## CdCo<sub>3</sub>Ca<sub>2</sub> (R-3m, rhombohedral), parallel spin configuration
DFT-LDA results
V/N: 16 A^3/atom

## Ru<sub>3</sub>CaBa<sub>2</sub>O<sub>9</sub> (R-3m, rhombohedral)
GGA-PBEsol results
V/N: 13 A^3/atom

## PbTl<sub>2</sub>BeTe<sub>4</sub> (Fmm2, orthorhombic)
r²SCAN results
V/N: 32 A^3/atom

## ordered Hf<sub>0.25</sub>Ti<sub>0.75</sub>O<sub>2</sub> (Immm, orthorhombic)
PET-MAD-S 1.6 (machine-learned potential) results
V/N: 11 A^3/atom

## PbPt<sub>2</sub>Si<sub>2</sub> (P6<sub>3</sub>/mmc, hexagonal)
MACE-MPA-0 (machine-learned potential) results
V/N: 19 A^3/atom

## Zn<sub>2</sub>Au<sub>2</sub>LaCd (P-3m1, trigonal)
GGA-PBEsol results
V/N: 20 A^3/atom

## HgSbP (R3m, rhombohedral)
OFR2 results
remark: doubtful: it relaxed to a cell whose proportions differ from the given one's by over 8%
V/N: 28 A^3/atom

## Cu<sub>2</sub>SrO<sub>2</sub> (I4<sub>1</sub>/amd, tetragonal), under biaxial strain of -1.5% in the (100) plane
rigid-ion Morse (force field) results
V/N: 13 A^3/atom

## C<sub>3</sub>H<sub>5</sub>NTe<sub>2</sub> (P-1, triclinic)
HSE06+D3 results
V/N: 16 A^3/atom

## C<sub>6</sub>Al<sub>2</sub>Cl<sub>10</sub>N<sub>2</sub>Te<sub>4</sub> (P-1, triclinic)
rVV10 results
V/N: 25 A^3/atom

## ordered GaAs<sub>0.75</sub>Sb<sub>0.25</sub> (R3m, rhombohedral)
GFN1-xTB (tight binding) results
V/N: 25 A^3/atom

## LiRbSe (P4/nmm, tetragonal), +1.2% uniaxial deformation along [100]
PET-OMat-S+D3(BJ) (machine-learned potential) results
V/N: 26 A^3/atom

## NbPSe (P4/nmm)
r²SCAN results
V/N: 19 A^3/atom
lab value: NbPSe (Immm): volume = 17.15 Å³/atom (diffraction)

## BiSnCoSb (Pm, monoclinic)
GGA-PBEsol results
V/N: 29 A^3/atom

## Lu<sub>2</sub>SbO<sub>2</sub> (I4/mmm, tetragonal)
GGA-PBEsol results
V/N: 18 A^3/atom

## Nb<sub>2</sub>C (Pnnm, orthorhombic)
r²SCAN results
V/N: 14 A^3/atom

## Ru<sub>2</sub>MoTi (P4/mmm, tetragonal), under biaxial strain of -1.6% in the (100) plane
GGA-PBEsol results
V/N: 14 A^3/atom

## Ga<sub>5</sub>InP<sub>2</sub>As<sub>4</sub> (Pm, monoclinic), under biaxial strain of -1.2% in the (001) plane
HSE results
V/N: 22 A^3/atom

## HZn<sub>2</sub>PS<sub>5</sub> (P-1, triclinic)
r²SCAN results
V/N: 21 A^3/atom

## WTiS<sub>3</sub>Se (R3m, rhombohedral)
HSE06+D3(BJ) results
V/N: 18 A^3/atom

## Zn<sub>2</sub>PdCu<sub>3</sub>Ca (Fmm2, orthorhombic), under biaxial strain of +0.8% in the (001) plane
GGA-PBEsol results
V/N: 15 A^3/atom

## ordered Mg<sub>0.25</sub>Cd<sub>0.75</sub>Se (P-4m2, tetragonal)
HSE results
V/N: 28 A^3/atom

## C<sub>4</sub>O<sub>2</sub>Se<sub>4</sub> (P2<sub>1</sub>/c, monoclinic)
r2SCAN+D3(BJ)-ATM results
V/N: 19 A^3/atom

## Pt<sub>8</sub>Ir (I4/mmm, tetragonal)
r²SCAN results
V/N: 15 A^3/atom